We ran optB88-vdW on the neutral osmium vacancy (VOs) in OsCs₂Cl₄Br₂ (space group I4/mmm) (supercell of 36 atoms) and found that its near-Fermi-level density of states (DOS, window half-width ≈ 0.4 eV) is 0.773 states/eV per atom, its DOS spin polarization near EF is 0.01 %, its total magnetic moment per cell is 7.767 Bohr magnetons and its largest single-site spin moment (m_max) is 1.625 Bohr magnetons.
We ran DFT-r2SCAN on a lanthanum-on-strontium substitution (LaSr) in AgPdSrSi₂ (space group I4̄m2) (1 out of 5) and found that its near-Fermi-level density of states (DOS, window half-width ≈ 0.4 eV) is 0.395 states/eV per atom.
When neutral lanthanum on the platinum site (LaPt) (4-fold site) in InPt₃La₂Ge₄ (space group P4̄m2) (supercell of 30 atoms) is calculated with optB88-vdW, the near-Fermi-level density of states (DOS, window half-width ≈ 0.4 eV) is 0.400 states/eV per atom.
We ran DFT-PBEsol on TiVFeCo (space group F-43m) and found that its near-Fermi-level density of states (DOS, window half-width ≈ 0.4 eV) is 1.087 states/eV per atom, its DOS spin polarization near EF is 37.88 % and its largest single-site spin moment (m_max) is 1.040 Bohr magnetons.
When a silver-on-lithium substitution (AgLi) (next to 4 Li and 4 Ni) in InNiLi₂ (space group F4̄3m) (1 out of 16) is calculated with DFT-r2SCAN, the near-Fermi-level density of states (DOS, window half-width ≈ 0.4 eV) is 0.439 states/eV per atom.
When a neutral native tellurium interstitial (Teᵢ) in scandium monotelluride (space group P4/nmm) (supercell of 32 atoms) is calculated with SOGGA, the near-Fermi-level density of states (DOS, window half-width ≈ 0.4 eV) is 0.681 states/eV per atom.
We ran DFT-HSE06 on a neutral Mg-on-Rh antisite in CaMg8Rh4 (space group C2/m) (26-atom cell) and found that its near-Fermi-level density of states (DOS, window half-width ≈ 0.4 eV) is 0.334 states/eV per atom.
When a neutral oxygen interstitial defect (Oᵢ) in MoTi₄Si₃ (space group Cmmm) (supercell of 32 atoms) is calculated with DFT-HSE06, the near-Fermi-level density of states (DOS, window half-width ≈ 0.4 eV) is 0.538 states/eV per atom.
We ran SG4 on Sb₆Te₃Se (space group Pm) and found that its near-Fermi-level density of states (DOS, window half-width ≈ 0.4 eV) is 0.491 states/eV per atom.
We ran DFT (LDA) on a neutral Ge vacancy (site 3 of 4) in Pt4Ni4Ge5Si3 (space group Cm) (32-atom cell) and found that its near-Fermi-level density of states (DOS, window half-width ≈ 0.4 eV) is 0.347 states/eV per atom.
When a neutral H interstitial in ZrIn6 (space group Fm-3m) (28-atom cell) is calculated with MS-B86bl, the near-Fermi-level density of states (DOS, window half-width ≈ 0.4 eV) is 0.512 states/eV per atom.
When a tin-on-indium substitution (SnIn) in InAg₃ (space group C2/m) (1 out of 8) is calculated with DFT-r2SCAN, the near-Fermi-level density of states (DOS, window half-width ≈ 0.4 eV) is 0.293 states/eV per atom.
When the neutral palladium vacancy (VPd) (site 3 of 4) in Pd₉TaMg₂ (space group P4/mmm) (supercell of 24 atoms) is calculated with DFT-PBEsol, the near-Fermi-level density of states (DOS, window half-width ≈ 0.4 eV) is 0.670 states/eV per atom.
When a sheet of HfVS2Se2 is calculated with DFT-r2SCAN, the near-Fermi-level density of states (DOS, window half-width ≈ 0.4 eV) is 0.372 states/eV per atom, the DOS spin polarization near EF is 78.14 % and the largest single-site spin moment (m_max) is 1.350 Bohr magnetons.
When P substituting for Sb in Au7AgIn2Sb2 (space group I4/mmm) (1 in 4) is calculated with DFT-r2SCAN, the near-Fermi-level density of states (DOS, window half-width ≈ 0.4 eV) is 0.379 states/eV per atom.
We ran TM on a neutral carbon interstitial defect (Cᵢ) in Zn₈IrMg₃ (space group Cm) (supercell of 36 atoms) and found that its near-Fermi-level density of states (DOS, window half-width ≈ 0.4 eV) is 0.248 states/eV per atom.
When the neutral plutonium vacancy (VPu) in AuCu3-type Al₃Pu (supercell of 32 atoms) is calculated with DFT-PBEsol (remark: not the ground state), the near-Fermi-level density of states (DOS, window half-width ≈ 0.4 eV) is 1.484 states/eV per atom, the DOS spin polarization near EF is 64.06 %, the total magnetic moment per cell is 38.11 Bohr magnetons and the largest single-site spin moment (m_max) is 4.780 Bohr magnetons.
When a potassium-on-lanthanum substitution (KLa) in LaMg₂As₂ (space group P3̄m1) (1 out of 9) is calculated with DFT (LDA), the near-Fermi-level density of states (DOS, window half-width ≈ 0.4 eV) is 0.335 states/eV per atom.
We ran DFT-r2SCAN on the neutral palladium vacancy (VPd) (next to 4 Au, 5 Pd and 3 Zr) in Au₂Pd₆Zr (space group C2/m) (supercell of 36 atoms) and found that its near-Fermi-level density of states (DOS, window half-width ≈ 0.4 eV) is 0.505 states/eV per atom.
When Pt3Co (Pm-3m) is measured, the ordered moment is 1.64 μB (for Co, polarized neutron diffraction). When L12 Pt₃Co is calculated with MVS, the near-Fermi-level density of states (DOS, window half-width ≈ 0.4 eV) is 1.052 states/eV per atom, the DOS spin polarization near EF is -64.18 % and the largest single-site spin moment (m_max) is 2.278 Bohr magnetons.
We ran DFT-PBEsol on a nickel-on-ruthenium substitution (NiRu) in IrRu₃ (space group P6₃/mmc) (1 out of 18) and found that its near-Fermi-level density of states (DOS, window half-width ≈ 0.4 eV) is 0.879 states/eV per atom.
When Al₂Cu₄Ru (space group I4mm) is calculated with DFT-PBEsol, the near-Fermi-level density of states (DOS, window half-width ≈ 0.4 eV) is 0.673 states/eV per atom.
We ran rVV10 on PdSnS4 (space group P2/m) and found that its near-Fermi-level density of states (DOS, window half-width ≈ 0.4 eV) is 0.172 states/eV per atom.
When neutral tin on the antimony site (SnSb) in SnAg₂SbTe₄ (space group P2/m) (supercell of 32 atoms) is calculated with SOGGA, the near-Fermi-level density of states (DOS, window half-width ≈ 0.4 eV) is 0.354 states/eV per atom.